Lattice constant a, by material and method

Rh2O3 (R-3c)
- lab: 5.11 Å (D5_1 type (corundum))
- lab: 5.108 Å (corundum, low-temperature modification)
- lab: 5.127 Å (I, corundum, 298 K)
- lab: 5.13 Å (powder)
- calculated, r²SCAN: 5.139 Å
- calculated, PBE0: 5.105 Å
- calculated, GGA-PBE: 5.176 Å

Ce3Te4 (I-43d)
- lab: 9.54 Å (cubic Th3P4 type, 300 K, powder XRD Rietveld)
- lab: 9.542 Å (Th3P4 type)
- lab: 9.553 Å (Th3P4 type)
- calculated, GGA-PBEsol: 9.354 Å

α-Ta5Si3 (I4/mcm)
- lab: 6.516 Å (experimental value quoted from Jiang and Junru 1988)
- lab: 6.503 Å (experimental value quoted from Parthé et al. 1955)
- lab: 9.88 Å (T1, tetragonal)
- lab: 6.513 Å (T2, tetragonal)
- calculated, GGA-PBEsol: 6.505 Å
- calculated, LDA: 6.464 Å
- calculated, HSE: 6.512 Å

Gd2CuO4 (I4/mmm)
- lab: 3.89 Å (tetragonal)
- calculated, GGA-PBE: 3.912 Å
- calculated, PBE0: 3.887 Å
- calculated, GGA-PBEsol: 3.858 Å